Ga₃Al₂AsSb₄ (R3m, rhombohedral) (uniaxial strain ε = -0.8% along [0001]) was studied in SCAN, where its density of states within about 0.2 eV of the Fermi energy equals 0.039 states/eV per atom.

In4AlPBi4 (I-4m2) was studied in HSE06, where its density of states within about 0.2 eV of the Fermi energy equals 0.035 states/eV per atom.

Within TM, Zr₂AuCd (P4mm, tetragonal) is found to have a density of states within about 0.2 eV of the Fermi energy of 0.372 states/eV per atom and a mean carrier speed at the Fermi energy of 4.839 10⁵ m/s.

Ni₂As (P4/nmm, tetragonal) was studied in rev-vdW-DF2, where its density of states within about 0.2 eV of the Fermi energy equals 0.868 states/eV per atom.

Within MS0, TaCo₂P₂ (P-3m1, trigonal) is found to have a density of states within about 0.2 eV of the Fermi energy of 0.475 states/eV per atom.

Within PBEsol, rhombohedral lanthanum ferrite (R-3c, rhombohedral) (uniaxial strain ε = -2% along [0001]) is found to have a density of states within about 0.2 eV of the Fermi energy of 0.543 states/eV per atom, a DOS spin polarization near E_F of -61.41 % and a maximum atom-resolved spin moment of 2.455 μ_B. As measured, unstrained LaFeO3 (Pnma) has an ordered moment of 3.77 μB (powder, for Fe, time-of-flight neutron diffraction).

WCo₂ (Fd-3m, cubic) (fixed TaCo₂ cell) was studied in r2SCAN, where its density of states within about 0.2 eV of the Fermi energy equals 0.885 states/eV per atom, its DOS spin polarization near E_F equals -28.25 % and its maximum atom-resolved spin moment equals 1.981 μ_B.

Within r2SCAN, WC-type tantalum nitride is found to have a density of states within about 0.2 eV of the Fermi energy of 0.028 states/eV per atom.

HfNbCr4 (F-43m) (+1.5% biaxial strain in the (110) plane) was studied in r2SCAN, where its density of states within about 0.2 eV of the Fermi energy equals 0.571 states/eV per atom, its strain energy equals 6.487 meV atom⁻¹ and its mean in-plane stress (negative in compression) equals 4.745 GPa.

L12 Ni₃Fe (Pm-3m, cubic) (-3% uniaxial deformation along [110], cell otherwise fixed) was studied in r2SCAN, where its density of states within about 0.2 eV of the Fermi energy equals 0.575 states/eV per atom, its mean carrier speed at the Fermi energy equals 3.904 10⁵ m/s, its DOS spin polarization near E_F equals -56.25 %, its maximum atom-resolved spin moment equals 3.171 μ_B, its strain energy equals 13.06 meV atom⁻¹ and its longitudinal stress in uniaxial tension (+) or compression (−) equals -13.38 GPa. Measurements on unstrained Ni3Fe (Cu3Au type, Pm-3m) find an ordered moment of 2.97 μB (for Fe, ordered, neutron diffraction).

Within PBEsol, Ag₂Te₂S (C2/m, monoclinic) is found to have a density of states within about 0.2 eV of the Fermi energy of 0.446 states/eV per atom, a polycrystalline shear modulus in the Voigt-Reuss-Hill approximation of 8.49 GPa, an E_Hill of 24.25 GPa, a Voigt-Reuss-Hill Poisson ratio ν_VRH of 0.428, a longitudinal sound velocity v_l (polycrystalline) of 3.243 km s⁻¹ and a polycrystalline shear wave velocity of 1.152 km s⁻¹.

BaLa2Ga3 (P4/mmm) was studied in r²SCAN+SOC, where its density of states within about 0.2 eV of the Fermi energy equals 0.644 states/eV per atom.

Within HSE12, TiAlSi (Cmcm, orthorhombic) is found to have a density of states within about 0.2 eV of the Fermi energy of 0.248 states/eV per atom.

Within PBEsol, Mo3Al5 (Cmmm) (on the lattice of Ta3Al5) is found to have a density of states within about 0.2 eV of the Fermi energy of 0.783 states/eV per atom.

Within HSE06, TiNbSi₂As₂ (P4mm, tetragonal) is found to have a density of states within about 0.2 eV of the Fermi energy of 0.246 states/eV per atom, a polycrystalline shear modulus in the Voigt-Reuss-Hill approximation of 111.3 GPa, an E_Hill of 269.9 GPa, a C11 of 299.6 GPa, a C12 of 88.34 GPa and a C13 of 74.61 GPa.

Within HSE12, TiWZn₄ (F-43m, cubic) is found to have a density of states within about 0.2 eV of the Fermi energy of 0.347 states/eV per atom.

Within PBEsol, AuAg (P-3m1) is found to have a density of states within about 0.2 eV of the Fermi energy of 0.298 states/eV per atom, a mean carrier speed at the Fermi energy of 12.22 10⁵ m/s, a Drude ħω_p (rms average over x, y and z) of 8.485 eV, an in-plane Drude plasma frequency of 8.890 eV, an ω_p ∥ c of 7.609 eV and a mean ρ_0 × λ over crystal directions of 8.823 10⁻¹⁶ Ω m². In experiments on Au0.5Ag0.5 (alloy, Fm-3m), the plasma energy is 9.02 eV (film, Drude term of a Drude plus two-critical-point model).

CrRh₂ (Cmcm, orthorhombic) was studied in LDA, where its density of states within about 0.2 eV of the Fermi energy equals 0.886 states/eV per atom.

Within mBEEF, SnSi₂ (Imma, orthorhombic) (pressure: 0.5 GPa) is found to have a density of states within about 0.2 eV of the Fermi energy of 0.061 states/eV per atom.

Within PBEsol, Pt2Cu2AsPS4 (Cm) (at 4 GPa) is found to have a density of states within about 0.2 eV of the Fermi energy of 0.065 states/eV per atom.

Within SCAN, Mn₅SbAs₄ (Immm, orthorhombic) is found to have a density of states within about 0.2 eV of the Fermi energy of 0.290 states/eV per atom, a DOS spin polarization near E_F of 59.95 % and a maximum atom-resolved spin moment of 4.123 μ_B.

Within PBEsol+SOC, Ti6PtTe2 (P-62m) is found to have a density of states within about 0.2 eV of the Fermi energy of 0.751 states/eV per atom.

Sn2S2SeTe (P3m1) (+1% uniaxial strain along [1-100]) was studied in r²SCAN+rVV10, where its density of states within about 0.2 eV of the Fermi energy equals 0.181 states/eV per atom.

Au4CuIn (P3m1) was studied in LDA (VWN), where its density of states within about 0.2 eV of the Fermi energy equals 0.277 states/eV per atom.

CaCu₃Si (I4mm, tetragonal) (fixed CaPt₃Si cell) was studied in HSE06, where its density of states within about 0.2 eV of the Fermi energy equals 0.376 states/eV per atom.

KNaLiAs (R3m, rhombohedral) (fixed KNaLiP cell) was studied in PBEsol, where its density of states within about 0.2 eV of the Fermi energy equals 0.082 states/eV per atom.

Within vdW-DF, V₅Au (Cmmm, orthorhombic) is found to have a density of states within about 0.2 eV of the Fermi energy of 1.014 states/eV per atom.

Within LDA, PtZnAg2 (P-6m2) (on the lattice of PtAuAg2) is found to have a density of states within about 0.2 eV of the Fermi energy of 0.362 states/eV per atom.

Within HISS, CaLa2Cd3 (P4/mmm) is found to have a density of states within about 0.2 eV of the Fermi energy of 0.700 states/eV per atom.

VTi₂SiC₄ (P3m1, trigonal) was studied in r²SCAN+SOC, where its density of states within about 0.2 eV of the Fermi energy equals 0.408 states/eV per atom.

Within r2SCAN, LaCoAl₄Ge₂ (R-3m, rhombohedral) is found to have a density of states within about 0.2 eV of the Fermi energy of 0.361 states/eV per atom.

Within LDA, CsCl-type LiPd (ε_biax = +2% in the (111) plane) is found to have a density of states within about 0.2 eV of the Fermi energy of 0.349 states/eV per atom, a mean carrier speed at the Fermi energy of 7.724 10⁵ m/s, a strain energy of 5.086 meV atom⁻¹ and a mean in-plane stress (negative in compression) of 3.531 GPa.